Computed values

crystal	symmetry	case	experimental value	method	remark	result
tetragonal CuMnSb	I-4m2, tetragonal	-1% biaxial strain in the (100) plane	unstrained CuMnSb (cubic, F-43m): ordered moment 3.9 μB (for Mn, 4.2 K)	rev-vdW-DF2	-	largest spin moment on one atom 3.850 μB
fcc Ir	Fm-3m, cubic	at 8 GPa	Ir (Fm-3m) at ambient pressure: volume 14.15 Å³/atom (diffraction)	PBE	-	volume 14 Å³/atom
orthorhombic ordered SnTe0.5Se0.5	Pmc21, orthorhombic	-	-	rev-vdW-DF2	-	energy of formation -0.4 eV/atom
hexagonal HfVS4	P-6m2, hexagonal	-	-	PBE+D3(BJ)	-	net moment 0.1 μB/atom
hexagonal ordered Al3Si0.5Ge0.5	P-6m2, hexagonal	+3% uniaxial strain along [1-100], other dimensions held	-	PBE+D3(BJ)	doubtful: the k-mesh, or the interpolation on it, may be too coarse	density of states within about 0.2 eV of the Fermi level 0.456 states/eV per atom
rhombohedral NaYF4	R-3m, rhombohedral	-	-	PBEsol	doubtful	hole mass (harmonic mean over directions) 2.190 m_e
TaCoW2	F-43m	+3% biaxial strain in the (001) plane, other dimensions held	-	SevenNet-0 (machine-learned potential)	not the ground state	energy relative to the unstrained cell 45.68 meV/atom; mean in-plane stress, positive in tension 14.65 GPa
cubic HgTe	F-43m, cubic	-	HgTe (zinc blende, F-43m): highest zone-centre phonon 116 cm⁻¹ (film, 1.5 K, resonant Raman scattering)	LDA	without LO-TO splitting	top optical phonon 116 cm-1
CaH2O2	-	two-dimensional crystal, on the lattice of CdH2O2	-	PBEsol	-	hole mass (harmonic mean over directions) 1.227 m_e
PbZnSSe	R3m	-	-	rev-vdW-DF2	-	volume 28 Å³/atom
cubic BiTe	F-43m, cubic	-	BiTe (P-3m1): formation enthalpy -34 kJ/mol (298 K, EMF of concentration cells)	PBE+D3(BJ)	-	energy of formation 0.3 eV/atom
TlTaO4	Cmc21	-	-	PBE	-	mean electron mass 0.36 m_e
In2AlN3	P-3m1	at 8 GPa	-	GLLB-SC	doubtful	hole mass (harmonic mean over directions) 0.735 m_e
hexagonal Ni2Ga	P63/mmc, hexagonal	-	-	PBE	-	energy of formation -0.3 eV/atom
Ag3CuNi2Sn2	P-4m2	-0.8% biaxial strain in the (001) plane	-	BLYP	doubtful: it relaxed to a cell whose proportions differ from the given one's by over 8%	density of states within about 0.2 eV of the Fermi level 0.540 states/eV per atom; energy relative to the unstrained cell 0.409 meV/atom; mean in-plane stress, positive in tension -0.223 GPa
ε-TiH2	I4/mmm, tetragonal	-	-	r2SCAN	without LO-TO splitting	top optical phonon 1407 cm-1